| formula | space group | functional | remark | net magnetic moment μ [Bohr magnetons per atom] | lab value |
|---|---|---|---|---|---|
| yttrium chromium oxide (Y2CrO5) | Pnma | r2SCAN+U | - | 0.0 | - |
| Ba3Fe3O6(BO3)2 | R-3m | r2SCAN+U | the magnetic order is undecided | 0.4 | - |
| zirconium silicide (Zr3Si) | Pm-3n | r²SCAN | - | 0.2 | - |
| Ag2Pb2O3 | P-1 | r2SCAN+rVV10 | - | 0.0 | - |
| arsenic oxide trifluoride (AsOF3) | Imm2 | r2SCAN+D4 | - | 0.0 | - |
| nickel vanadium sulfide (Ni3V3S8) | Cm | r²SCAN | the magnetic order is undecided | 0.2 | - |
| magnesium bichromate (MgCr2O7) | Pm | PBE | - | 0.0 | - |
| tetrapotassium diphosphate (K4P2O7) | Amm2 | r²SCAN | - | 0.0 | - |
| silver manganese oxide (Ag3Mn4O8) | P2/m | r2SCAN+U | - | 0.0 | - |
| beta-molybdenum monoboride | - | r²SCAN | - | 0.0 | - |
| SrMgSiO4 | Pnma | r²SCAN | - | 0.0 | - |
| AuRu(CN)3 | C2/m | r²SCAN | - | 0.0 | - |
| rubidium lutetium indium bromide (Rb2LuInBr6) | P2_1/c | r2SCAN+rVV10 | - | 0.0 | - |
| europous fluoride (EuF2) | P6_3mc | r²SCAN | - | 2.3 | - |
| Mn-Ru compound MnRu | Pnma | r²SCAN | - | 0.0 | - |
| double perovskite Ca2FeMoO6 | - | PBE | - | 0.4 | net moment 0.36 μB/atom (give or take 0.1, with Fe on 4% of the Mo sites, at 5 K, by SQUID magnetometry, on a polycrystal) |